Calculated properties

NaPb in P4/mmm was studied in PBE, where its near-Fermi-level density of states (DOS, window half-width ≈ 0.2 eV) equals 0.478 states/eV per atom. TiMoN2 in R-3m was studied in PET-OMAD-S (machine-learned potential), where its elastic stiffness constant C$_{44}$ equals 182.6 GPa, its Hill-averaged Poisson ratio equals 0.324, its longitudinal sound speed in the polycrystalline material equals 7.790 km s⁻¹, its S-wave velocity of the polycrystalline material equals 3.971 km s⁻¹ and its Debye temperature (elastic) equals 624.3 K. Within HSE03, CuScSSe in Pmm2 is found to have a calculated minimum direct energy gap of 2.549 eV. A sheet of WMo2S6 (+2.4% biaxial strain in its plane) was studied in HSE06, where its electron affinity equals 4.60 eV. A sheet of Sn$_3$PbO$_4$ (in-plane uniaxial ε = +1.6%, ⊥ shortest lattice translation) was studied in PBEsol (remark: doubtful), where its electron affinity equals 2.78 eV. A sheet of In$_5$GaSe$_6$ (isotropic in-plane strain of -1.5%) was studied in PBEsol (remark: doubtful), where its ionization potential equals 6.05 eV. Within r²SCAN, Ti$_2$NbGe$_6$ in C222 ((010)-plane biaxial strain: -2%) (remark: doubtful) is found to have an energy relative to the unstrained structure of 14.69 meV per atom. Within r²SCAN, Ba₂SnRuO₆ in Fm-3m is found to have a cell volume per atom of 13.6 A^3/atom. Rh$_3$AgB$_4$ in Pmm2 (under uniaxial strain of +0.5% in the [001] direction) was studied in PBE, where its near-Fermi-level density of states (DOS, window half-width ≈ 0.2 eV) equals 0.616 states/eV per atom. AgAlTe2 in P3m1 was studied in LDA, where its calculated energy band gap equals 0.00 eV. Measurements on AgAlTe2 (I-42d) find a band gap of 2.35 eV. 24R-silicon carbide ([0001]–[1-100] shear strain: +2.4%) was studied in GFN1-xTB (tight binding), where its hole effective mass (harmonic mean over directions) equals 0.942 mₑ. Experiment gives unstrained SiC (6H, P63mc) a hole mass of 1 m_e (single overall value). ScCo$_6$Ge$_6$ in P6/mmm was studied in PBE, where its lattice parameter along the a axis equals 5.054 angstrom and its lattice constant c equals 7.770 angstrom. As measured, it has a = 5.056, c = 7.799 Å (HfFe6Ge6 type). Within PBEsol, KLaZr2O6 in I-42m (+1.5% biaxial strain in the (100) plane) (remark: doubtful) is found to have an electron effective mass of 1.61 mₑ. Within PBE+D3(BJ), Bi3Te2S in P-3m1 (-2.4% biaxial strain in the (0001) plane) is found to have a cell volume per atom of 30.6 A^3/atom. Within PBE, GaAlN2 in R3m is found to have a density ρ of 4.622 g/cc and an average nearest-neighbor distance ⟨d$_{NN}$⟩ of 1.918 angstrom. Within r²SCAN, Al₂GaInN₄ in Pm is found to have a lattice parameter along the a axis of 5.259 angstrom, a unit-cell parameter b of 3.220 angstrom, a lattice constant c of 5.615 angstrom, a density ρ of 5.144 g/cc, an average nearest-neighbor distance ⟨d$_{NN}$⟩ of 1.924 angstrom and a conventional unit cell angle β of 90.13 °.